Computed values

Crystal & Space group & System & experiment & Functional & Remark & Result \\
\hline
VWO$_{5}$ & C2/m & - & - & r²SCAN+U+rVV10 & - & shear modulus 57 GPa; Young modulus 151 GPa \\
hexagonal HoGaO$_{3}$ (11$\bar{2}$0) surface & P6$_{3}$cm & - & - & DFT (r2SCAN) & 4f levels left out & ionization energy 6.2 eV \\
SrY$_{2}$PO$_{2}$N$_{3}$ & Fmm2 & - & - & hybrid DFT (HSE06) & - & computed smallest direct gap 3.03 eV; computed band gap with SOC 2.79 eV \\
CsGa$_{4}$O(OH)$_{3}$F$_{8}$ & Cm & - & - & DFT (r2SCAN) & - & magnetic moment per atom 0.0 μ_B/atom \\
HfMo$_{2}$O$_{8}$ & P4/nnc & - & - & hybrid DFT (HSE06) & - & computed electronic band gap 4.5 eV \\
BaLa$_{8}$ & I4/mmm & - & - & r²SCAN+rVV10 & - & density 6.12 g/cc; decomposition energy ΔE$_{d}$ (compound minus competing phases) 79 meV/atom; atomization energy per atom 3.95 eV atom⁻¹; density of states at the Fermi level 1.50 per eV per atom \\
Ti3BN & C2/m & (100) surface & - & DFT (r2SCAN) & - & specific surface energy 2.2 J/m2 \\
RbGdSi(CN$_{2}$)$_{4}$ & I$\bar{4}$ & - & - & PBEsol ΔSCF, scaled to measurement & - & estimated position of the lowest-energy 4f–5d absorption of trivalent cerium 3.34 eV \\
MnP-type PdGe (011) surface & - & - & - & DFT (r2SCAN) & - & work function Φ 4.7 eV \\
LiGeO$_{2}$F & C2/m & - & - & G0W0@r²SCAN (with r²SCAN's spin-orbit coupling added) & - & computed smallest direct gap from G0W0 with spin-orbit coupling 7.68 eV; computed offset of the smallest direct gap above the band gap in G0W0 with SOC 0.27 eV \\
GeAs$_{2}$Se & Pmc2$_{1}$ & - & - & optB86b-vdW & - & ΔH$_{f}$ 0.0 eV atom⁻¹ \\
Mg$_{4}$W$_{3}$TeO$_{16}$ & P2 & neutral Va$_{\mathrm{O}}$ & - & hybrid DFT (HSE06) & - & change in net magnetic moment per vacancy 0.00 μ_B \\
La$_{7}$Cu$_{16}$TaO$_{32}$ & P2 & - & - & r²SCAN+U & - & density 6.78 g/cc; decomposition energy ΔE$_{d}$ (compound minus competing phases) 38 meV/atom; density of states at the Fermi level 0.12 per eV per atom \\
CsSr$_{6}$N$_{12}$ & I4/mmm & - & - & r²SCAN+rVV10 & - & magnetic moment per atom 0.0 μ_B/atom \\
ordered AlAs$_{0.0625}$P$_{0.9375}$ & P2/m & - & - & DFT (r2SCAN) & - & bulk modulus 88 GPa \\
AgZr$_{3}$Te$_{6}$ & P$\bar{3}$1m & - & - & DFT (r2SCAN) & - & ΔH$_{f}$ -0.9 eV atom⁻¹ \\
LaRhO$_{3}$ (001) surface & Pnma & - & - & DFT (PBEsol) & - & specific surface energy 1.4 J/m2 \\
PrN2 & C2/c & - & - & DFT (r2SCAN) & - & average volume per atom 14 Å3/atom \\
ZnCl$_{2}$ & P$\bar{3}$m1 & - & ZnCl2 (distorted CdI2 type): bulk modulus 45 GPa (high-pressure form) & DFT (r2SCAN) & - & bulk modulus 19 GPa \\
Ga$_{2}$Mo$_{3}$O$_{12}$ & Pbcn & - & - & hybrid DFT (HSE06) & - & ΔH$_{f}$ -1.9 eV atom⁻¹ \\
CsRbCa$_{2}$HfNb$_{2}$O$_{10}$ & P2$_{1}$ & - & - & DFT (r2SCAN) & - & density 5.47 g/cc; decomposition energy ΔE$_{d}$ (compound minus competing phases) 4 meV/atom; atomization energy per atom 6.20 eV atom⁻¹ \\
Ti$_{3}$Co$_{2}$ & P4/mmm & - & - & DFT (r2SCAN) & - & ΔH$_{f}$ -0.3 eV atom⁻¹ \\
AgBi & Pmma & - & - & optB86b-vdW & - & magnetic moment per atom 0.0 μ_B/atom \\
Bi$_{23}$MoAs$_{8}$Se$_{24}$ & Cm & - & - & hybrid DFT (HSE06) & - & computed electronic band gap 0.5 eV \\